## NbSbO₅ in P4/nmm
PET-MAD-S 1.6 (machine-learned potential) results
remark: without LO-TO splitting
highest Γ-point phonon frequency: 947 1/cm

## Ta₂ZrC in Cmmm
SG4 results
remark: without LO-TO splitting
highest Γ-point phonon frequency: 755 1/cm

## In₂Ag₆Ni₃ in C2/m
MACE-MPA-0 (machine-learned potential) results
remark: without LO-TO splitting
highest Γ-point phonon frequency: 168 1/cm

## BiZn₄As₂ in P1
PET-OMat-S (machine-learned potential) results
remark: without LO-TO splitting
highest Γ-point phonon frequency: 226 1/cm

## Ti2CrIr2CuGa2 in P-4m2
SevenNet-l3i5 (machine-learned potential) results
remark: without LO-TO splitting
highest Γ-point phonon frequency: 258 1/cm

## ZnNi₂Sc in P4/mmm
PET-OMat-S (machine-learned potential) results
remark: without LO-TO splitting
highest Γ-point phonon frequency: 291 1/cm

## Mg3STe2 in Imm2
PET-OMat-S (machine-learned potential) results
remark: without LO-TO splitting
highest Γ-point phonon frequency: 316 1/cm

## AlCuCo₂ in P4/mmm
r2SCAN meta-GGA results
remark: doubtful; without LO-TO splitting
highest Γ-point phonon frequency: 357 1/cm

## Zn₄SSe₂Te in R3m
PET-MAD-S 1.6 (machine-learned potential) results
remark: without LO-TO splitting
highest Γ-point phonon frequency: 304 1/cm

## Al₂CoNi₂FeMn₂ in P4̄m2
DFT (PBEsol) results
remark: without LO-TO splitting
highest Γ-point phonon frequency: 363 1/cm

## NaAgTlPO4 in I-4
MACE-MPA-0 (machine-learned potential) results
remark: without LO-TO splitting
highest Γ-point phonon frequency: 898 1/cm

## Ru₈Ir in I4/mmm
GFN1-xTB (tight binding) results
remark: without LO-TO splitting
highest Γ-point phonon frequency: 194 1/cm

## CuNi₆Mn in P4/mmm
MACE-MPA-0 (machine-learned potential) results
remark: without LO-TO splitting
highest Γ-point phonon frequency: 259 1/cm

## Ag₃SF₂ in Immm
SevenNet-l3i5 (machine-learned potential) results
remark: without LO-TO splitting
highest Γ-point phonon frequency: 252 1/cm

## MgSnPbSe₃ in Imm2
SevenNet-0 (machine-learned potential) results
remark: without LO-TO splitting
highest Γ-point phonon frequency: 195 1/cm

## SnAg₂Cl₆ in R3̄
PET-MAD-S 1.6+D3(BJ) (machine-learned potential) results
remark: without LO-TO splitting
highest Γ-point phonon frequency: 295 1/cm

## C₂₀H₂₈F₂O₄ in P2₁/c
HSE06+D3(BJ) results
remark: without LO-TO splitting
highest Γ-point phonon frequency: 3237 1/cm

## Al₂InSb₃ in Imm2, +2.25% shear deformation between [010] and [100]
r2SCAN meta-GGA results
remark: without LO-TO splitting
highest Γ-point phonon frequency: 311 1/cm

## Ni₃Pd₃Pt₂ in Pmmm
DFT (PBEsol) results
remark: without LO-TO splitting
highest Γ-point phonon frequency: 251 1/cm

## Pt₂VTa₅ in P4̄m2
MACE-MPA-0 (machine-learned potential) results
remark: without LO-TO splitting
highest Γ-point phonon frequency: 178 1/cm

## B6NP5 in Pmm2
DFT (PBEsol) results
remark: without LO-TO splitting
highest Γ-point phonon frequency: 916 1/cm

## CSe₂ (carbon diselenide) in P4₂/mnm
HSE06+D3 results
remark: without LO-TO splitting
highest Γ-point phonon frequency: 1315 1/cm

## AlGa₄BN₆ in P3m1
DFT (PBEsol) results
remark: without LO-TO splitting
highest Γ-point phonon frequency: 1117 1/cm

## ScLuSb in I4/mmm
r2SCAN meta-GGA results
remark: without LO-TO splitting
highest Γ-point phonon frequency: 249 1/cm

## Au₃CuEu₂Si₄ in C222
PET-OMat-S (machine-learned potential) results
remark: without LO-TO splitting
highest Γ-point phonon frequency: 422 1/cm

## Sr₃Al₂O₆ (tristrontium aluminate) in R3̄c
MACE-MPA-0 (machine-learned potential) results
remark: without LO-TO splitting
highest Γ-point phonon frequency: 860 1/cm

## C10H12N2O8S2 in P-1, at 2 GPa
rVV10 results
remark: without LO-TO splitting
highest Γ-point phonon frequency: 3211 1/cm

## RhCsSe₂ in R3̄m
MACE-MPA-0 (machine-learned potential) results
remark: without LO-TO splitting
highest Γ-point phonon frequency: 204 1/cm

## Co₆Mn in C2/m
MEAM (force field) results
remark: without LO-TO splitting
highest Γ-point phonon frequency: 253 1/cm

## Pb₅CoGd in P4/mmm
DFT (PBEsol) results
remark: without LO-TO splitting
highest Γ-point phonon frequency: 129 1/cm

## In₄SbAs₃Ge₄S₄ in R3m
PET-OMat-S (machine-learned potential) results
remark: without LO-TO splitting
highest Γ-point phonon frequency: 246 1/cm

## scheelite-type NaO₄I, +0.5% biaxial strain parallel to (001)
DFT (PBEsol) results
remark: without LO-TO splitting
highest Γ-point phonon frequency: 811 1/cm
observed: unstrained NaO4I (I41/a): highest zone-centre phonon = 847.3 cm⁻¹ (powder, 293 K, Raman)